Simulation summary

compound & space group & case & theory & volume [Å^3/atom] & measured \\
\hline
Mg$_{2}$CdZnSe$_{4}$ & Pm & [100] axis strained uniaxially by -2% & revPBE & 27.3 & - \\
Cd$_{3}$S$_{2}$Se & P$\bar{3}$m1 & - & PET-OMat-S (machine-learned potential) & 21.8 & - \\
CdAuAlO4 & R3m & - & MACE-MPA-0 (machine-learned potential) & 12.9 & - \\
Al3Ga3N4As2 & P3m1 & - & GGA-PBEsol & 14.2 & - \\
cassiterite (stannic oxide) & - & [100] axis strained uniaxially by +1.5% & PW91 & 12.6 & unstrained SnO2 (P42/mnm): volume 11.97 Å³/atom (diffraction) \\
Ti$_{3}$SiO$_{8}$ & P2/m & - & PET-OMat-S (machine-learned potential) & 10.0 & - \\
Co$_{2}$FeAl & Cmmm & 50% unlike-species pairs, Cmmm ordering & EAM (force field) & 12.2 & - \\
MoCo & P4/mmm & - & PET-OMat-S (machine-learned potential) & 13.3 & - \\
CdAs & Pbca & - & GGA-PBE & 24.6 & - \\
L11 PtCu & R$\bar{3}$m & (0001) biaxial strain, ε = +2% & BLYP & 15.2 & - \\
β-tin & - & (110) biaxial strain, ε = +0.5% & PET-OMat-S (machine-learned potential) & 28.7 & unstrained Sn (I41/amd): volume 27.05 Å³/atom (diffraction) \\
cubic RbCdF3 & Pm-3m & - & GGA-PBEsol & 17.3 & - \\
SnGeO$_{4}$ & P321 & pressure: 0.5 GPa & GGA-PBEsol & 20.1 & - \\
NdNi2GeC & Cmcm & - & GGA-PBE & 14.7 & - \\
InAlAsSb & P3m1 & -2% uniaxial strain along [11-20] & LDA & 27.6 & - \\
TaRuSi & Ima2 & - & SevenNet-0 (machine-learned potential) & 14.8 & - \\
Zn5S2Se2Te & R3m & +1.6% biaxial strain in the (0001) plane & PET-OMat-S (machine-learned potential) & 23.9 & - \\
Cu$_{2}$PbO$_{2}$ & C2/c & (010) biaxial strain, ε = -0.75% & LDA & 14.0 & unstrained Cu2PbO2 (C2/c): volume 15.08 Å³/atom (diffraction) \\
RbTl$_{2}$Bi & Fm$\bar{3}$m & (001) biaxial strain, ε = +0.8% & GGA-PBE & 35.8 & - \\
cubic indium zinc sulfide & - & - & SevenNet-l3i5 (machine-learned potential) & 22.2 & volume 21.21 Å³/atom (diffraction) \\
Ti$_{4}$CoSn$_{2}$ & I4/mcm & - & GGA-PBE & 18.7 & - \\
SnGe$_{3}$Si$_{2}$N$_{8}$ & Pm & (001) biaxial strain, ε = +1% & GGA-PBE & 12.8 & - \\
tetragonal zirconium oxysulfide & P4/nmm & (110) biaxial strain, ε = -1.2% & r²SCAN & 13.6 & unstrained ZrOS (P213): volume 15.40 Å³/atom (diffraction) \\
hcp Tc & P63/mmc & - & LDA & 13.7 & volume 14.30 Å³/atom (diffraction) \\